DFT results

[r²SCANh] anti-Th3P4-type La₄Sb₃: average volume per atom = 32.7 A^3/atom; vs measured: volume 31.89 Å³/atom (diffraction)
[r²SCAN] Hf7Se in Fm-3m: average volume per atom = 21.2 A^3/atom
[r²SCAN+rVV10] Ge₂Sb₂Se₅ in P3̄m1: average volume per atom = 24.9 A^3/atom
[r²SCAN] SrCaCd4 in Imm2: average volume per atom = 27.6 A^3/atom